Calculated properties

Task: estimate the PBEsol result for Mg2Pd6B in Fm-3m (-1.5% uniaxial strain along [110]).
Answer: V/N 14.2 Å³/atom

Q: What does MACE-MPA-0 (machine-learned potential) give for V₂NiAl₂B₂ in Cmmm, #65?
A: The V/N is 10.8 Å³/atom.

Q: What does PBEsol give for MgPb3Sn2Se6 in P3m1?
A: The V/N is 26.4 Å³/atom.

Q: What does r2SCAN give for RhRu₇ in P6̄m2, #187 (at a pressure of 10 GPa)?
A: The V/N is 14.4 Å³/atom.

Task: estimate the PBEsol result for BaV₃O₈ in P2₁/m, #11.
Answer: V/N 13.3 Å³/atom

Q: What does PBEsol give for Ag2O in P42/mnm?
A: The V/N is 15.3 Å³/atom.
Experimentally, Ag2O (Pn-3m) has a volume of 17.50 Å³/atom (diffraction).

Q: What does rev-vdW-DF2 give for W₃ZrS₇Te in P3m1, #156 ((0001) biaxial strain, ε = -0.8%)?
A: The V/N is 19.5 Å³/atom.

Q: What does PET-OMat-S (machine-learned potential) give for LiTcO4 in Cmcm?
A: The V/N is 14.1 Å³/atom.

Q: What does PET-OMAD-S (machine-learned potential) give for Hg₄SnSe₂Te₃ in Imm2, #44?
A: The V/N is 25.9 Å³/atom.

Q: What does rev-vdW-DF2 give for LiH2I in P21/m (-0.75% biaxial strain in the (001) plane)?
A: The V/N is 20.1 Å³/atom.

Q: What does r2SCAN give for In₇Te in Fm3̄m, #225 (under uniaxial strain of -1.6% in the [111] direction) (remark: doubtful: the k-mesh, or the interpolation on it, may be too coarse)?
A: The V/N is 27.6 Å³/atom.

Q: What does HSE03 give for Au5Cu3 in I4mm (at 2 GPa)?
A: The V/N is 15.4 Å³/atom.

Q: What does PBEsol give for HfZrSn₂S₈ in C2/m, #12 ((001) biaxial strain, ε = -1.2%)?
A: The V/N is 22.5 Å³/atom.

Q: What does rVV10 give for C₁₆H₁₀ZnN₄O₂ in P1̄, #2?
A: The V/N is 9.9 Å³/atom.

Q: What does mBEEF give for Mg₃LaZr₂ in P4/mmm, #123?
A: The V/N is 24.1 Å³/atom.

Q: What does PBEsol give for LuCuSn2 in P4/nmm?
A: The V/N is 20.7 Å³/atom.

Q: What does r2SCAN give for Zr₆CN₄O in C2, #5 ((001) biaxial strain, ε = +3%)?
A: The V/N is 12.7 Å³/atom.

Q: What does LDA give for MgPbSSe in P6̄m2, #187 ((0001) biaxial strain, ε = +1.6%)?
A: The V/N is 22.8 Å³/atom.

Task: estimate the r2SCAN+D3(BJ) result for C₂H₂N₂S in Pnma, #62.
Answer: V/N 14.0 Å³/atom

Task: estimate the TM result for MoCo₂Cu in I4/mmm, #139.
Answer: V/N 11.6 Å³/atom

Q: What does r2SCAN give for MoPt₅Cu₄ in P4/mmm, #123 ((001) biaxial strain, ε = +2%)?
A: The V/N is 13.9 Å³/atom.

Q: What does SevenNet-l3i5 (machine-learned potential) give for Ba₂CaRu₃O₉ in R3̄m, #166?
A: The V/N is 13.8 Å³/atom.

Task: estimate the r2SCAN result for Ni₂GeSi in P4/nmm, #129.
Answer: V/N 12.2 Å³/atom

Q: What does HSE06+D3 give for C5H11NO5 in Cc (at 2 GPa)?
A: The V/N is 7.5 Å³/atom.
Experiment gives C5H11NO5 (Cc) at ambient pressure a volume of 8.36 Å³/atom (122 K, diffraction).

Task: estimate the PBEsol result for MgCd4Zn3S8 in P3m1 (+0.8% uniaxial strain along [0001]).
Answer: V/N 22.4 Å³/atom

Task: estimate the BEEF-vdW result for CdZn₂O₃ in P3m1, #156 ((101̄0) biaxial strain, ε = +2.25%).
Answer: V/N 14.3 Å³/atom

Task: estimate the r2SCAN+rVV10 result for Cr₂PdTe₆ in P3̄1m, #162 (under uniaxial strain of +1% in the [112̄0] direction).
Answer: V/N 26.0 Å³/atom

Task: estimate the rVV10 result for Xe in P6₃/mmc, #194 (at a pressure of 6 GPa).
Answer: V/N 38.7 Å³/atom

Task: estimate the PBEsol result for TiMoTaC₃ in P3m1, #156 (at a pressure of 12 GPa).
Answer: V/N 10.0 Å³/atom

Task: estimate the SevenNet-0 (machine-learned potential) result for RuPdNi₂B₂ in Fmm2, #42 ((010) biaxial strain, ε = -1.6%).
Answer: V/N 10.3 Å³/atom

Q: What does MACE-MPA-0 (machine-learned potential) give for PbS2 in Fm-3m?
A: The V/N is 24.2 Å³/atom.

Q: What does r2SCAN give for Fe2Pb in P-3m1?
A: The V/N is 16.3 Å³/atom.